Calculations on Pd4FePt3 [I4/mmm] with GGA-PBEsol yield an energy of formation of -0.08 eV per atom. With GGA-PBEsol, we obtain for Cu2HgTiS4 [I-42m] an energy of formation of -0.61 eV per atom. Calculations on Nb$_2$BaO$_6$ [No. 123] with GGA-PBEsol yield an energy of formation of -2.94 eV per atom. Calculations on ZrCeBa$_2$O$_6$ [No. 123] with GGA-PBEsol yield an energy of formation of -3.28 eV per atom. Calculations on ordered HgSe$_{0.5}$Te$_{0.5}$ [No. 156] with GGA-PBEsol yield an energy of formation of -0.19 eV per atom. Calculations on a sheet of ScSbSeTe2 with GGA-PBE yield an energy of formation of -0.74 eV per atom. With PET-OMat-S (machine-learned potential), we obtain for Al$_{12}$Mo$_2$NbTa [No. 47] an energy of formation of -0.33 eV per atom. Calculations on ordered Ge$_{0.2}$Si$_{0.8}$C [No. 160] with GGA-PBEsol yield an energy of formation of -0.13 eV per atom. With SevenNet-l3i5 (machine-learned potential), we obtain for Pb$_4$Sb$_2$O [No. 139] an energy of formation of -0.20 eV per atom. Calculations on B$_4$Al$_2$Sb$_2$PN$_3$ [No. 6] with GGA-PBEsol yield an energy of formation of -0.17 eV per atom. With GGA-PBE, we obtain for Hg$_2$Cd$_6$S$_3$Se$_5$ [No. 160] (remark: doubtful: it includes the strain energy of another functional's geometry) an energy of formation of -0.34 eV per atom. With GGA-PBE, we obtain for AlWCo6 [P-6m2] an energy of formation of -0.10 eV per atom. Calculations on PbSi [No. 216] with r²SCAN (remark: doubtful: it includes the strain energy of another functional's geometry) yield an energy of formation of 0.42 eV per atom. With revPBE, we obtain for Ni$_4$LiNaO$_6$ [No. 164] (remark: doubtful: it includes the strain energy of another functional's geometry) an energy of formation of -0.85 eV per atom. Calculations on InNiAu [No. 194] with LDA (remark: doubtful: it includes the strain energy of another functional's geometry) yield an energy of formation of -0.08 eV per atom. With PBE+D4, we obtain for GaAgSSe [No. 156] (remark: doubtful: it includes the strain energy of another functional's geometry) an energy of formation of -0.04 eV per atom. Calculations on Bi2Ga2Al2Se9 [Pbam] with MACE-MPA-0 (machine-learned potential) yield an energy of formation of -0.48 eV per atom. With optB88-vdW, we obtain for NbZr2Te6 [C2/m] (remark: doubtful: it includes the strain energy of another functional's geometry) an energy of formation of -0.69 eV per atom. Calculations on GaIn$_4$P$_3$As$_2$ [No. 160] with PET-MAD-S 1.6 (machine-learned potential) yield an energy of formation of -0.36 eV per atom. Calculations on PtTiS$_2$Se$_2$ [No. 10] with LDA yield an energy of formation of -0.80 eV per atom. With GGA-PBEsol, we obtain for ordered Hf$_{0.5}$Ti$_{0.5}$Si [No. 65] (remark: doubtful: it includes the strain energy of another functional's geometry) an energy of formation of -0.56 eV per atom. With WC, we obtain for ordered Si$_{0.5}$Ge$_{0.5}$ [No. 156] an energy of formation of 0.02 eV per atom. Calculations on Ga$_8$P$_3$As$_2$Sb$_3$ [No. 6] with LDA yield an energy of formation of -0.23 eV per atom. Calculations on Ti5Al2C3 [R-3m] with GGA-PBE (remark: doubtful: it includes the strain energy of another functional's geometry) yield an energy of formation of -0.79 eV per atom. Calculations on an ultrathin sheet of NiTa$_2$O$_5$ with GGA-PBEsol yield an energy of formation of -2.22 eV per atom. With r2SCAN+rVV10, we obtain for Ba3Mg2Hf3Bi10 [Amm2] (remark: doubtful: it includes the strain energy of another functional's geometry) an energy of formation of -0.30 eV per atom. With GGA-PBE, we obtain for AlInSc$_2$N$_4$ [No. 8] an energy of formation of -1.07 eV per atom. When MnAs (P63/mmc) is measured, the formation enthalpy is -56.9 kJ/mol. Calculations on zb-MnAs with LDA yield an energy of formation of 0.46 eV per atom. Calculations on SnSi$_5$ [No. 12] with LDA yield an energy of formation of 0.09 eV per atom. Calculations on Cu4Mg4AsP3 [P-43m] with r²SCAN yield an energy of formation of -0.43 eV per atom. With r²SCAN, we obtain for TiSrO$_2$Se [No. 25] an energy of formation of -2.61 eV per atom. Calculations on NbScPb$_2$O$_6$ [No. 25] with MACE-MPA-0 (machine-learned potential) (remark: doubtful: it includes the strain energy of another functional's geometry) yield an energy of formation of -2.39 eV per atom.